r²SCAN+D3(BJ) predicts that a two-dimensional structure of MoReS3Se (Pm, No. 6) (2-layer slab) (remark: doubtful) has an electron work function of 4.28 eV. MACE-MPA-0 (machine-learned potential) gives Sr2CN2Cl2 (C2/m, No. 12) an average volume per atom of 21.6 Å³/atom. In the lab, Sr2CN2Cl2 (C2/m) shows a volume of 20.98 Å³/atom (diffraction). PET-OMat-S (machine-learned potential) predicts that a gallium-for-aluminum substitution (site 1 of 3) in ZnAl6 (R-3m, No. 166) (1 of 24 replaced) has a substitution energy E_sub of 0.12 eV. PW91 gives a neutral Zn vacancy (next to 1 S and 3 Se) in Zn2SSe (P3m1) (36-atom cell, from the pure elements) (remark: doubtful: it includes the strain energy of another functional's geometry) a formation enthalpy of 3.09 eV. PBE+D4 gives the (110) surface of BaSrO2 (P4/mmm) (5.4 Å film) a computed smallest direct gap of 1.619 eV. r2SCAN meta-GGA gives a LaNiSi(100) slab (I4_1md, No. 109) (thickness t = 10.5 Å) an electron work function of 3.34 eV. DFT (PBE) predicts that Sn3PtTe8 (P-3m1, No. 164) has an a-axis lattice constant of 4.216 Å, a cell length c of 23.54 Å, a mass density of 7.204 g/cm3, a mean NN distance of 2.961 Å and a shortest interatomic distance of 2.756 Å. r²SCAN+rVV10 predicts that rhombohedral phosphorus has a computed VBM–CBM gap of 0.00 eV. In experiments on P (black phosphorus, Cmce), the band gap is 0.3 eV (direct).